Calculated properties

## Sn5TeS4 (Pnma, orthorhombic)
hybrid DFT (HSE06) results
calculated smallest direct band-gap energy Eg,dir: 1.36 eV

## Mg2TiWN4 (I-4m2, tetragonal)
DFT (r2SCAN) results
formation energy: -1.15 eV per atom

## ScSiTe (P4/nmm, tetragonal)
r2SCAN+D4 results
magnetization M: 0.00 Bohr magnetons per atom

## GeO2 (I41/amd), temperature: 300, grain: 20
Boltzmann equation in r2SCAN results
r2SCAN BTE lattice thermal conductivity at room temperature, averaged over x, y and z: 36.62 W m⁻¹ K⁻¹
smallest eigenvalue of the κL tensor at room temperature (r2SCAN-BTE): 33.14 W m⁻¹ K⁻¹
ratio of κL in the most conductive direction to that in the least conductive at room temperature (Boltzmann transport, r²SCAN): 1.16
mean phonon Γ/ω at room temperature (r2SCAN BTE): 1.17 %
off-diagonal fraction κOD/κL at room temperature (BTE, r2SCAN): 0.90 %
average lattice thermal conductivity at room temperature for a grain size of 20 nm (r2SCAN): 10.3 W m⁻¹ K⁻¹
measured: GeO2 (P42/mnm): thermal conductivity = 52.9 W/(m K) (film, 1100 nm, along c, 300 K, time-domain thermoreflectance)

## Sr2NbO4 (I4/mmm, tetragonal)
r2SCAN+rVV10 results
magnetization M: 0.00 Bohr magnetons per atom

## Re4O (P-3m1, trigonal)
DFT (r2SCAN) results
average volume per atom: 13.8 Å³/atom

## NbRuB (Pmma)
DFT (r2SCAN) results
average volume per atom: 12.2 Å³/atom

## ZrTiN (Pmmn)
phonons alone in r2SCAN, at 300 K results
r2SCAN electron mean free path at room temperature, including any spin-orbit correction: 3.4 nm
ρph(300 K) from r2SCAN with any SOC correction: 41.01 micro-ohm cm

## NaLi3Cu2Sn2 (P3m1, trigonal)
DFT (r2SCAN) results
calculated Eg: 0.00 eV

## AlSCl (P213)
DFT (r2SCAN) results
magnetization M: 0.00 Bohr magnetons per atom

## Ni3MnO6 (R3, rhombohedral)
r2SCAN+U results
rigidity modulus: 108 GPa
modulus of elasticity in tension: 276 GPa

## Mg2SnTe4 (I-4, tetragonal)
r2SCAN+rVV10 results
magnetization M: 0.00 Bohr magnetons per atom

## ScSnTe (P4/nmm), (111) surface
DFT (r2SCAN) results
E_surf: 0.50 J/m^2

## LiVS2 (P63/mmc, hexagonal)
r2SCAN+rVV10 with independent particles and HSE06's gap, where absorption reaches 1 per μm results
remark: by direct transitions alone, 0.02 eV above the indirect gap
photon energy at α = 1 × 10⁴ cm⁻¹: 1.48 eV

## LaAcO2Te (P3m1, trigonal), (01-11) face
r2SCAN+rVV10 results
E_surf: 0.57 J/m^2

## InGaPb2 (P4/nmm, tetragonal)
DFT (r2SCAN) results
average volume per atom: 27.4 Å³/atom